Simulation summary

Crystal & Symmetry & Case & Method & Remark & Result & experiment \\
\hline
PbSnO₃ & No. 38 & - & optB88-vdW & - & volume 14.5 Å³/atom & PbSnO3 (Fd-3m): volume 15.39 Å³/atom (diffraction) \\
In₃GaPAs₃ & No. 25 & - & WC & - & theoretical band gap 0.00 eV & - \\
W₂MoC₂Si & No. 38 & - & LDA & - & theoretical band gap 0.00 eV & - \\
B2 YZn & No. 221 & - & CHGNet 0.3.0 (machine-learned potential) & - & volume 23.1 Å³/atom & volume 22.56 Å³/atom (diffraction) \\
Li₂CaGeO₄ & No. 121 & - & GGA-PBEsol & - & static permittivity 10.1 & - \\
In3Ga & Cmmm & - & LDA & - & volume 23.1 Å³/atom & - \\
LiTaO₃ & No. 62 & - & HSE06@PBE & - & theoretical smallest direct gap 4.480 eV & LiTaO3 (R3c): smallest direct gap 4.9 eV (298 K) \\
HCdOCl & No. 186 & - & GGA-PBEsol & - & volume 14.7 Å³/atom & volume 14.87 Å³/atom (diffraction) \\
ZnSnP2 & I-42d & on the lattice of ZnSnAs2 & HSEsol & - & theoretical band gap 0.99 eV & unstrained ZnSnP2 (chalcopyrite, I-42d): band gap 1.45 eV \\
Au₂WS₄ & No. 111 & - & PBE+D3(BJ) & without LO-TO splitting & top optical phonon 424 cm-1 & - \\
PbZrSe₃ & No. 160 & - & LDA & - & volume 25.3 Å³/atom & - \\
Mg₅Se₂Te₃ & No. 160 & - & PET-OMAD-S (machine-learned potential) & without LO-TO splitting & top optical phonon 307 cm-1 & - \\